Calculated properties

HSEsol gives chalcopyrite silver gallium sulfide a high-frequency dielectric constant of 5.93. In the lab, AgGaS2 (I-42d) shows an electronic permittivity of 5.7 (optical reflectivity). r²SCAN gives yttrium aluminum garnet (YAG) (on the r2SCAN+D4 structure) a high-frequency dielectric constant of 3.40. As measured, it has an electronic permittivity of 3.5 (garnet). r²SCAN with independent particles and G0W0's gap gives zinc selenide (on the r2SCAN structure) a high-frequency dielectric constant of 5.80. As measured, ZnSe (F-43m) has an electronic permittivity of 5.9 (cubic). revPBE predicts that beryllonite (sodium beryllium phosphate) has a high-frequency dielectric constant of 2.47.